First-principles data

Mo₂Ru₃Ni₃ (P6̄m2) was studied in r2SCAN-L, where its density of states within about 0.2 eV of the Fermi level equals 0.814 states/eV per atom. Within OFR2, CsMnC₃N₃ (Fm3̄m) ([111] axis strained uniaxially by -1.5%) is found to have a net magnetic moment of 0.12 μB/atom. Mo₂Zr₂S₅Te₃ (P3m1) (fixed Mo₂W₂S₅Te₃ cell) was studied in HISS, where its largest spin moment on one atom equals 0.379 μB. Within DFT-HSE06, H4Hg2N2BrCl (Pmm2) (-1.2% biaxial strain in the (001) plane) is found to have a mean electron effective mass of 0.49 m_e. A sheet of WMoTe4 was studied in optB88-vdW, where its density of states within about 0.2 eV of the Fermi level equals 0.152 states/eV per atom. carbonyl sulfide (COS) (R3m) (under 1 GPa) was studied in HSE06+D3 (remark: without LO-TO splitting), where its highest zone-center phonon frequency equals 2098 cm-1. When COS (R3m) is measured, the highest zone-centre phonon is 2004 cm⁻¹ (film, 65 K, infrared transmission at normal incidence). Sn₃S₂Te₄ (P3m1) was studied in rev-vdW-DF2, where its density of states within about 0.2 eV of the Fermi level equals 0.477 states/eV per atom. FeIrSe₃ (Cmc2₁) was studied in DFT-PBEsol, where its volume equals 16.7 Å³/atom. Within DFT-r2SCAN, Cu₂SO₃ (P2₁/c) is found to have a formation energy of -0.83 eV/atom. W2Ir3Ru3 (P-3m1) was studied in DFT-HSE06, where its elastic constant C33 equals 777.4 GPa, its elastic constant C44 equals 208.2 GPa, its Poisson's ratio (Hill average) equals 0.243, its longitudinal speed of sound in a polycrystal equals 6.144 km/s, its transverse speed of sound in a polycrystal equals 3.581 km/s and its elastic Debye temperature equals 490.5 K. In₄NP₂As (Pm) (under biaxial strain of -1% in the (100) plane) was studied in DFT-PBEsol, where its energy relative to the unstrained cell equals 2.255 meV/atom and its mean in-plane stress, positive in tension equals -1.496 GPa. Within DFT-r2SCAN, a two-dimensional crystal of thallium fluoride (TlF) is found to have an electron affinity of 2.03 eV. La3NbO7 (Cmcm) (+2.4% uniaxial strain along [010]) was studied in DFT-PBEsol, where its calculated smallest direct gap equals 3.090 eV. pyrite-type GeN₂ (under biaxial strain of +1% in the (001) plane) was studied in G0W0+BSE, where its binding energy of the lowest direct exciton equals 0.278 eV and its refractive index at 589 nm with excitons equals 2.654. Within DFT-PBEsol, FeCo₂Se₄ (C2/m) is found to have a density of states within about 0.2 eV of the Fermi level of 0.675 states/eV per atom, a spin polarisation near the Fermi level of -15.25 % and a largest spin moment on one atom of 0.968 μB. Ta₄SnC₂As (P6̄m2) (under biaxial strain of +2.4% in the (0001) plane) was studied in DFT-r2SCAN, where its volume equals 15.3 Å³/atom.